DFT results

## BaGe3Te2Se2 (space group Pm)
HSE06 results
remark: doubtful: it includes the strain energy of another functional's geometry
energy of mixing from BaGe3Se4 and BaGe3Te4 in the Pm structure: -12.69 meV/atom

## MgGa3 (1 1 1) (space group Pm-3m), 4.8 Å thick film
WC results
remark: doubtful: it includes the strain energy of another functional's geometry
surface energy: 0.60 J/m2

## Pb2SnSTe2 (11-20) (space group P3m1), 6.6 Å thick film
r²SCAN results
electron affinity: 3.90 eV

## Sr2Ni3, (110) surface slab, t ≈ 9 Å, outermost Sr atoms replaced with La
r²SCAN results
density of states within about 0.2 eV of the Fermi level: 0.628 states/eV per atom

## YCoGe2 (space group Cmcm), (100) surface, 8.2 Å film
HSE06 results
work function: 3.84 eV

## L12 Fe3Al (space group Pm-3m)
r2SCAN+rVV10 results
volume: 12.0 Å³/atom

## D022 TaPd3 (space group I4/mmm), Ca substitutional on Pd (CaPd) (site 2 of 2), substitution level 1/27
HISS results
density of states within about 0.4 eV of the Fermi level: 0.297 states/eV per atom

## ordered Ge1.5Si1.5C2 (space group Imm2), In substitutional on Ge (InGe) (site 1 of 3), substitution level 1/15
PBEsol results
remark: doubtful: it relaxed to a cell whose proportions differ from the given one's by over 8%
substitution energy: 0.62 eV

## AuTlS2 (space group P4/mbm), Sn substitutional on Tl (SnTl), substitution level 1/8
PBEsol results
substitution energy: 0.50 eV

## Zr6FeSb2 (space group P-62m), Ti substituting for Zr (13-fold site), 8.33% Ti
optB88-vdW results
density of states within about 0.4 eV of the Fermi level: 1.005 states/eV per atom

## HfNi6Ge6 (10-11) (space group P6/mmm), 7.6 Å thick film
PET-OMat-S (machine-learned potential) results
surface energy: 1.12 J/m2

## arsenopyrite-type FeAsSe
PET-OMat-S (machine-learned potential) results
formation energy: -0.33 eV/atom

## BaLa2O2 (1 0 1) (space group I4/mmm), 4.1 Å thick film
WC results
remark: doubtful
work function: 0.77 eV

## V2CrCo (space group P4/mmm), neutral Cr-site vacancy (v_Cr), 32-atom supercell
PBEsol results
density of states within about 0.4 eV of the Fermi level: 1.046 states/eV per atom
spin polarisation near the Fermi level: 14.42 %
net spin moment of the cell: 6.156 μB
largest spin moment on one atom: 0.841 μB

## ordered Mg0.75Zn0.25Pt (space group Fmmm)
PBEsol results
computed band gap: 0.00 eV

## TiPdGe (space group P31m)
HSE06 results
density of states within about 0.4 eV of the Fermi level: 0.346 states/eV per atom

## Ba2AgLiTe2F2 (space group P-4m2)
mBJ results
computed band gap: 2.93 eV

## Nb2RuIr9 (space group P4/mmm), neutral Nb-site vacancy (VNb), 48-atom supercell
r²SCAN results
mean outward shift of the defect site's first shell of neighbours: -0.013 Å
largest shift of a host atom: 0.090 Å

## MgRhZn (space group I4mm), Sn substituting for Zn, 1 in 9
PBEsol results
density of states within about 0.4 eV of the Fermi level: 0.318 states/eV per atom

## CuAgB2Se4 (space group I-4)
HSE06 results
volume: 18.1 Å³/atom

## LaYBi (space group I4/mmm), (001) surface, 8.9 Å film
r2SCAN+SOC results
density of states within about 0.2 eV of the Fermi level: 0.934 states/eV per atom

## NiWO4 (space group C2/m)
PBEsol results
largest spin moment on one atom: 1.537 μB
expt.: NiWO4 (P2/c): ordered moment 2.25 μB (for Ni, by neutron diffraction, on a single crystal)

## InGa3PSb3 (space group P1), (010) surface, 10.7 Å film
SCAN+rVV10 results
ionization energy: 4.80 eV

## HfZr4CN4 (space group I4mm), Nb substitutional on Zr (NbZr) (site 3 of 4), substitution level 1/20
r²SCAN results
lattice constant a: 3.247 Å
lattice constant c: 22.98 Å
mean distance from the doped site to its 6 nearest neighbours: 2.302 Å
change in volume per atom: -0.452 %